Calculated properties

Crystal, Space group, System, Functional, Remark, Result, experiment
Pt2CuAl, #123, -, r²SCAN, -, theoretical density 14.51 g cm⁻³; mean NN distance 2.644 angstrom; length of lattice vector a 3.966 angstrom; unit-cell edge length c 3.497 angstrom; mean Cu-site bond distance (CN = 12) 2.697 angstrom, -
InGa4P2As3, R3m, -, HSE06, -, theoretical electronic band gap 1.4 eV, -
ordered CsLaZn0.5Cd0.5Te3, #38, -, ωB97X, -, theoretical electronic band gap 6.8 eV, -
Sn2ZrS3Se3, #156, at 2 GPa, rVV10, -, theoretical minimum vertical band gap 0.810 eV, -
CaSnO3, Imma, -, DD-RSH-CAM, -, theoretical electronic band gap 5.1 eV, "CaSnO3 (perovskite, Pnma): optical gap = 4.44 eV"
V2Pd3, #139, -, PBEsol, -, lowest zone-centre optic mode frequency (negative when imaginary) 97.21 cm⁻¹, -
MnS2, #166, -, rVV10, -, V/N 19 Å3/atom, MnS2 (Pa-3): volume = 18.76 Å³/atom (diffraction)
NiPdZn2As2, #115, +0.75% uniaxial strain along [100], r²SCAN, -, density of states within about 0.2 eV of the Fermi energy 0.320 states/eV per atom, -
Hg7Sn, Fm-3m, -, rVV10, -, formation energy from the elements 0.0 eV/atom, -
L12 Pt3Al, -, -, r²SCAN, without LO-TO splitting, maximum zone-center phonon frequency (no LO-TO splitting) 214 cm⁻¹, -
MgCl2, #122, -, PBEsol, -, theoretical density 1.709 g cm⁻³; mean NN distance 2.347 angstrom, MgCl2 (R-3m): density = 2.316 g/cm³ (293 K)
CuInSiTe4, #82, -, AM05, doubtful, average electron effective mass 0.45 m₀, -